Compound; Space group; Case; Theory; Remark; Result; expt.
NaAuS; P63/mmc; neutral S vacancy (V(S)), 24-atom supercell; r²SCAN+D3(BJ); -; largest spin moment on one atom 0.000 μB; -
CdCl2-type cobalt chloride; -; 2D form, 3 monolayers; DFT (r2SCAN); -; largest spin moment on one atom 2.560 μB; -
SrZrO3; Pnma; C substituting for O (site 1 of 2), 1 in 24; hybrid DFT (HSE06); doubtful: two programs disagree under PBEsol; largest spin moment on one atom 1.168 μB; -
La2Cl5At; Pm; neutral La vacancy (next to 1 At and 8 Cl), 32-atom cell; DFT (PBEsol); -; largest spin moment on one atom 0.749 μB; -
PdNiF6; R-3; -; HSE12; -; largest spin moment on one atom 1.794 μB; -
Sc2Mn2Ga2C (010); C2/m; 8.2 Å thick; DFT (r2SCAN); doubtful; largest spin moment on one atom 3.268 μB; -
ZrVAt6; P-31m; -; r²SCAN+rVV10; -; largest spin moment on one atom 2.555 μB; -
YBiV2O8; I-4m2; H substituting for O (site 2 of 2), 4.17% H; hybrid DFT (HSE06); doubtful: differences from other cells or methods may come from unequal k-meshes, smearings or other settings; largest spin moment on one atom 0.730 μB; -
MoO2 (molybdenum dioxide); -; thin film exposing the (111) face, ~8 Å thick; PBEsol+SOC; doubtful; "largest spin moment on one atom 1.681 μB; largest orbital moment on one atom, in size 0.061 μB"; -
CuNb2O6 (copper niobate); P-1; (100) surface plane, 3.6 Å thick; PBEsol+SOC; not the ground state; "largest spin moment on one atom 0.574 μB; largest orbital moment on one atom, in size 0.099 μB"; -
M'-gadolinium tantalate; -; -; LDA+U; -; largest spin moment on one atom 6.859 μB; -
Fe4AsPO11; P1; -; hybrid DFT (HSE06); not the ground state; largest spin moment on one atom 4.275 μB; -
FeRhS4; P21/c; (001) surface, 11.0 Å film; DFT (r2SCAN); -; largest spin moment on one atom 1.018 μB; -
V2MnBr6; C2/m; 2D form, 1 monolayer; DFT (LDA); not the ground state; largest spin moment on one atom 4.593 μB; -
Mg4CuO5 (110); I4/mmm; 8.4 Å thick; hybrid DFT (HSE06); -; largest spin moment on one atom 0.766 μB; -
Cs2UBr6 (cesium hexabromouranate(IV)); Fm-3m; (111) surface plane, 19.1 Å thick; hybrid DFT (HSE06); -; largest spin moment on one atom 2.045 μB; -
NiTeO4; Imma; (110) surface, 4.3 Å film; HISS; not the ground state; largest spin moment on one atom 1.743 μB; -
wolframite-type nickel molybdate; -; -; PBEsol+SOC; -; "largest spin moment on one atom 1.487 μB; largest orbital moment on one atom, in size 0.147 μB"; NiMoO4 (C2/m): ordered moment = 1.45 μB (for Ni, 1.5 K, neutron powder diffraction)
Ca2VO4 (010); Pbam; 13.7 Å thick; DFT (r2SCAN); -; largest spin moment on one atom 0.854 μB; -
MnRhCl6; C2; -; MS-PBEl; -; largest spin moment on one atom 3.795 μB; -
Y2MnSe4; I41/amd; -; AM05; -; largest spin moment on one atom 4.437 μB; -
Ba2LaRuO6; R-3; -; TASK; not the ground state; largest spin moment on one atom 2.190 μB; Ba2LaRuO6 (P-1): ordered moment = 1.96 μB (powder, for Ru, neutron diffraction)
IrCo3Al4; P4/mmm; -; DFT (LDA); -; largest spin moment on one atom 0.000 μB; -
MoO3-II; P21/m; Bi substituting for Mo, 12.5% Bi; PBEsol+SOC; doubtful: differences from other cells or methods may come from unequal k-meshes, smearings or other settings; largest spin moment on one atom 0.685 μB; -